First-principles data

* silver (Ag): PET-OMat-S (machine-learned potential) V/N 17.9 Å³/atom [expt.: volume 17.06 Å³/atom (diffraction)]
* CdGeO6SiZn [#146]: GGA-PBEsol V/N 9.5 Å³/atom
* Si6GeC3Sn2 [Cm]: PET-OMat-S (machine-learned potential) V/N 17.6 Å³/atom
* Sc2Ni2Sn [P4/mbm]: GGA-PBE V/N 17.2 Å³/atom [expt.: volume 17.00 Å³/atom (diffraction)]